Simulation summary

rutile TiO2, (110) surface plane, 12.9-Å-thick slab; rVV10; ionisation energy: 7.52 eV; vs experiment: ionisation energy 8.2 eV ((110) face)
Hf2ZrS3Se3 (Cm), 2D sheet, 1-layer; vdW-DF-C09 (remark: doubtful); ionisation energy: 5.78 eV
InAlSb2 (P3m1), (11-20) surface, 8.9 Å film; LDA; ionisation energy: 5.06 eV
beta-Ga2O3 (C2/m), (001) surface, 16.8 Å film; r²SCAN; ionisation energy: 7.06 eV
AlSc2N3 (I4/mmm), (001) surface, 6.5 Å film; PBE; ionisation energy: 3.03 eV
Bi4Sb2Te6S3, 2D sheet; vdW-DF-C09; ionisation energy: 5.42 eV
BaBiS2F, 2D sheet; r²SCAN; ionisation energy: 5.55 eV
Ga3PAs2 (Imm2), (100) surface plane, 8.0-Å-thick slab; revPBE; ionisation energy: 4.96 eV
WMoSe4 (Pmma), sheet, 2 layers; r2SCAN+rVV10; ionisation energy: 5.31 eV
CdHgTe2 (P3m1), (11-20) surface plane, 4.6-Å-thick slab; PBEsol+D3(BJ); ionisation energy: 5.33 eV
SnSi5 (Imm2), (010) surface plane, H-passivated thin film, t = 5.9 Å; r2SCAN+rVV10; ionisation energy: 4.47 eV
In8Te2Se5S (Pm), 2D sheet, 1-layer; PBE+D3(BJ); ionisation energy: 5.81 eV
MgZnSSe (R3m), (11-20) surface plane, 8.1-Å-thick slab; PBE; ionisation energy: 6.11 eV
GeTe, (11-20) film, about 13 Å thick, with Pb for the outermost Ge; rev-vdW-DF2; ionisation energy: 4.34 eV
Cs2AgGaCl6 (P-3m1), (11-20) surface plane, 14.8-Å-thick slab; HSE06; ionisation energy: 6.60 eV
Al3GaP4 (Cm), (010) surface plane, 7.7-Å-thick slab; PBE0@PBE; ionisation energy: 6.60 eV
GaAlNAs (P3m1), (11-20) surface plane, 5.3-Å-thick slab; LDA; ionisation energy: 5.15 eV
Al2Se3 (Cc), (010) surface, 13.4 Å film; r²SCAN; ionisation energy: 6.31 eV
Hg3SSeTe (P3m1), (11-20) surface plane, 6.7-Å-thick slab; PBEsol; ionisation energy: 5.23 eV
galena (PbS) (Fm-3m), (001) surface plane, 12.1-Å-thick slab; HSE06@PBE; ionisation energy: 4.88 eV; vs experiment: PbS (Fm-3m): ionisation energy 5 eV (photoemission threshold)
GeSiO4 (P2_12_12), (010) surface plane, 7.0-Å-thick slab; HSE06@PBE; ionisation energy: 8.54 eV
CdZnO2 (R3m), (11-20) surface plane, 3.4-Å-thick slab; PBE; ionisation energy: 5.54 eV
SiGeN2O (P21), (100) surface, 19.1 Å film; LDA; ionisation energy: 7.03 eV
Bi4SeTe5 (P2/m), 2D sheet, 1-layer; LDA; ionisation energy: 5.57 eV